Task: estimate the DFT-LDA result for ZrCu2In [Fm-3m] (at 8 GPa).
Answer: electronic density of states near the Fermi level (within about 0.2 eV) 0.302 states/eV per atom and average Fermi velocity 7.295 10⁵ m/s

Q: What does DFT-LDA give for ScCo2Pb [Fm-3m, no. 225]?
A: The electronic density of states near the Fermi level (within about 0.2 eV) is 0.516 states/eV per atom, the average Fermi velocity is 3.412 10⁵ m/s, the spin polarisation in the vicinity of the Fermi level is 41.14 % and the maximum site-projected spin moment is 0.585 μB.

Task: estimate the DFT (r2SCAN) result for LiHfPtGa [F-43m].
Answer: theoretical lowest direct bandgap 2.303 eV

Task: estimate the PBEsol+D3 result for LaHS2 [P21/m] (-3% uniaxial strain along [100]).
Answer: volume 20.9 Å3/atom

Q: What does DFT (PBEsol) give for MgCN2 [R-3m, no. 166] (-3% axial strain in the [11-20] direction) (remark: doubtful)?
A: The c-axis component of the lattice thermal conductivity tensor at room temperature is 28.64 W/(m·K).

Q: What does mTASK give for Ag2SiSe3 [P2_1/c, no. 14]?
A: The theoretical lowest direct bandgap is 2.061 eV.

Task: estimate the DFT (PBEsol) result for LiCu3TiTe4 [P-43m, no. 215] (+3% biaxial strain parallel to (111)).
Answer: lowest zone-center optical phonon frequency (negative if imaginary) 57.57 cm-1, average high-frequency dielectric constant 9.539 and n_avg (long-wavelength limit, mean over directions) 3.089

Q: What does DD-RSH-CAM give for Zn2SnSe4 [I-4, no. 82]?
A: The theoretical lowest direct bandgap is 2.053 eV.

Q: What does LAK give for ordered Cs0.5Rb0.5SrAs [P4mm, no. 99]?
A: The directional harmonic mean hole mass ⟨1/mh*⟩⁻¹ is 0.836 m_e.

Task: estimate the DFT (PBEsol) result for Sc2As [P4/nmm].
Answer: single-crystal elastic constant C33 218.5 GPa, single-crystal elastic constant C44 58.63 GPa, Poisson's ratio (Hill) 0.227, longitudinal sound speed in the polycrystalline material 6.036 km s⁻¹, transverse wave speed cT in a polycrystalline solid 3.588 km s⁻¹ and Debye temperature from elastic constants 441.6 K

Q: What does DFT (r2SCAN) give for BaSr3Pd [Pm-3m]?
A: The electronic density of states near the Fermi level (within about 0.2 eV) is 0.801 states/eV per atom, the Hill shear modulus is 10.48 GPa, the Young's modulus (Voigt–Reuss–Hill average) is 26.56 GPa, the single-crystal elastic constant C11 is 35.31 GPa, the single-crystal elastic constant C12 is 10.87 GPa and the single-crystal elastic constant C44 is 9.46 GPa.

Q: What does DFT-LDA give for ordered ZnSe0.6S0.2Te0.2 [Cm, no. 8] (-1% biaxial strain parallel to (001))?
A: The volume is 22.0 Å3/atom.

Q: What does DFT (PBEsol) give for Mg2AgGaTe4 [I-42m] (remark: doubtful)?
A: The average high-frequency dielectric constant is 8.011 and the n_avg (long-wavelength limit, mean over directions) is 2.830.

Q: What does AM05 give for Ag2ZnSnS4 [I-4, no. 82]?
A: The volume is 22.5 Å3/atom.

Task: estimate the DFT (PBEsol) result for EuMoCoP2 [I-4m2].
Answer: ρ_calc 7.620 g/cm3, mean nearest-neighbour distance 2.470 angstrom, unit-cell parameter a 3.956 angstrom, cell length c 10.27 angstrom and mean distance between the molybdenum site and the 4 closest atoms 2.308 angstrom

Q: What does DFT-LDA give for Ta2MoPt [Fm-3m, no. 225]?
A: The volume is 16.0 Å3/atom.

Q: What does vdW-DF2 give for BaInGa3 [I-4m2, no. 119]?
A: The electronic density of states near the Fermi level (within about 0.2 eV) is 0.375 states/eV per atom.

Task: estimate the DFT-LDA result for ordered Cd0.5Zn0.5Se0.25Te0.75 [Pmm2, no. 25].
Answer: directional harmonic mean hole mass ⟨1/mh*⟩⁻¹ 0.151 m_e

Q: What does DFT (PBEsol) give for zinc-blende SiGe [F-43m] (+1.2% uniaxial strain along [001])?
A: The volume is 21.6 Å3/atom.

Task: estimate the LAK result for LiCa2PSe [P4/mmm].
Answer: directional harmonic mean hole mass ⟨1/mh*⟩⁻¹ 0.419 m_e

Q: What does DFT (PBEsol) give for La2InGa3Al4 [Amm2] (+0.8% uniaxial strain along [001])?
A: The lowest zone-center optical phonon frequency (negative if imaginary) is 70.29 cm-1.

Task: estimate the DFT (PBEsol) result for ordered Mg0.2Zn0.8Se0.8Te0.2 [Imm2, no. 44].
Answer: directional harmonic mean hole mass ⟨1/mh*⟩⁻¹ 0.278 m_e, Hill shear modulus 23.88 GPa, Young's modulus (Voigt–Reuss–Hill average) 62.95 GPa, Poisson's ratio (Hill) 0.318 and longitudinal sound speed in the polycrystalline material 4.228 km s⁻¹

Q: What does DFT (PBEsol) give for RbGeSbI6 [P312]?
A: The incompressibility is 9 GPa.

Task: estimate the r2SCAN+rVV10 result for PtPdCo3Ni [R3m].
Answer: electronic density of states near the Fermi level (within about 0.4 eV) 0.927 states/eV per atom, spin polarisation in the vicinity of the Fermi level -71.79 % and maximum site-projected spin moment 2.069 μB

Task: estimate the DFT-LDA result for NiSbO2 [C222_1, no. 20].
Answer: electronic density of states near the Fermi level (within about 0.2 eV) 0.262 states/eV per atom, spin polarisation in the vicinity of the Fermi level -90.42 % and maximum site-projected spin moment 0.858 μB

Task: estimate the MACE-MPA-0 (machine-learned potential) result for InGa2P2Sb [Cm].
Answer: heat of formation -0.20 eV atom⁻¹

Task: estimate the HISS result for NaIBr2 [P6_3/mmc, no. 194].
Answer: single-crystal elastic constant C13 11.77 GPa, single-crystal elastic constant C33 52.60 GPa, single-crystal elastic constant C44 0.41 GPa and Poisson's ratio (Hill) 0.407

Q: What does AM05 give for WMo [Cmmm]?
A: The volume is 15.5 Å3/atom.

Q: What does hybrid DFT (HSE06) give for epsilon-In2S3?
A: The unit-cell parameter a is 6.587 angstrom, the cell length c is 17.67 angstrom, the ρ_calc is 4.890 g/cm3, the mean nearest-neighbour distance is 2.561 angstrom, the d_min(In–first shell) is 2.561 angstrom and the distance from indium to the furthest atom in its first coordination sphere is 2.706 angstrom.
In experiments on it, a = 6.561, c = 17.57 Å (diffraction). In experiments on In2S3 (β, I41/amd), the density is 4.63 g/cm³ (300 K).

Q: What does DFT (PBEsol) give for NbFeSb half-Heusler (-3% biaxial strain parallel to (001))?
A: The ΔE vs. the undeformed cell is 40.05 meV/atom and the average of the two in-plane principal stresses (tension taken as positive) is -12.86 GPa.

Q: What does HSE03 give for ordered Mg0.5Zn0.5Se [P-4m2, no. 115] (under an applied pressure of 6 GPa)?
A: The volume is 22.6 Å3/atom.

Task: estimate the DFT (r2SCAN) result for Ga2AlP2Sb [I-4m2] (at 3 GPa).
Answer: volume 22.1 Å3/atom